First-principles data

At the MS-B86bl level, cubic TiRh$_{7}$ [Fm-3m, cubic] (+2% biaxial strain in the (110) plane) shows a calculated band gap E$_{g}$ of 0.00 eV. At the PET-OMat-S (machine-learned potential) level, tetragonal LuMn$_{2}$Sn$_{2}$ [I4/mmm, tetragonal] (remark: not the ground state) shows a lowest zone-centre optic mode frequency (negative when imaginary) of 58.35 cm-1. At the DFT (r2SCAN) level, orthorhombic BeHgMgS$_{3}$ [Imm2, orthorhombic] shows an onset of the high-absorption region (α ≥ 10/μm) of 2.958 eV, a spectral reflectance at 589 nm of 20.55 %, a refractive index at 589 nm of 2.657, a k at 589 nm of 0.057, a refractive index at 193 nm of 2.820 and a k at 193 nm of 1.436. According to r2SCAN+D3(BJ), monoclinic C$_{4}$H$_{4}$I$_{2}$HgN$_{2}$ [C2/c, monoclinic] has an elastic-constant Debye temperature T$_{D}$ of 132.4 K. At the hybrid DFT (HSE06) level, YbRu3B2 [P6/mmm] (remark: 4f levels left out) shows a calculated band gap E$_{g}$ of 0.00 eV. At the rVV10 level, monoclinic C$_{7}$H$_{4}$NiO$_{2}$S$_{7}$ [C2/c, monoclinic] (at 2 GPa) (remark: without LO-TO splitting) shows an ω$_{max}$(Γ) of 3055 cm-1. According to DFT (PBEsol), tetragonal PbMoO$_{4}$ [I4$_{1}$/a, tetragonal] (at 16 GPa) has a V/N of 12.5 Å^3/atom. When PbMoO4 (I41/a) at ambient pressure is measured, the volume is 14.90 Å³/atom (diffraction). According to DFT (PBEsol), Fe4CoPd2Ni [I4/mmm] (+2.4% biaxial strain in the (001) plane) has a magnetic moment of 1.75 μ_B/atom. According to DFT (r2SCAN), B2S3 [P3121] has a formation energy per atom of -0.39 eV/atom. Measurements on B2S3 (phase not stated) find a formation enthalpy of -240.6 kJ/mol (298 K). According to DFT (r2SCAN), chalcopyrite CdGeAs$_{2}$ (at 0.5 GPa) (remark: doubtful: the gap is so narrow that the bands may be crossed or inverted) has a calculated band gap E$_{g}$ of 0.12 eV. Measurements on CdGeAs2 (I-42d) at ambient pressure find a band gap of 0.53 eV. According to PET-OMat-S (machine-learned potential), tetragonal Ir$_{3}$Ni$_{2}$Cu [P4mm, tetragonal] has a lowest zone-centre optic mode frequency (negative when imaginary) of 65.42 cm-1. At the DFT (PBEsol) level, tetragonal Rh$_{2}$CoAl$_{4}$ [P4/mmm, tetragonal] shows a V/N of 14.0 Å^3/atom. At the HSE12s level, tetragonal Pb$_{3}$CdSe$_{4}$ [I4/mmm, tetragonal] shows a calculated minimum direct band gap of 0.673 eV and a 50th-percentile optical transition energy of 3.007 eV. According to DFT (PBEsol), tetragonal ordered Sn$_{0.5}$Ge$_{0.5}$Se$_{2}$ [P-42c, tetragonal] has an elastic-constant Debye temperature T$_{D}$ of 147.3 K. At the r2SCAN+rVV10 level, monoclinic PtMoSe$_{4}$ [C2/m, monoclinic] shows an incompressibility of 48 GPa. At the MACE-MPA-0 (machine-learned potential) level, cubic CsPbCl$_{3}$ (-2% biaxial strain in the (001) plane) (remark: without LO-TO splitting) shows an ω$_{max}$(Γ) of 139 cm-1.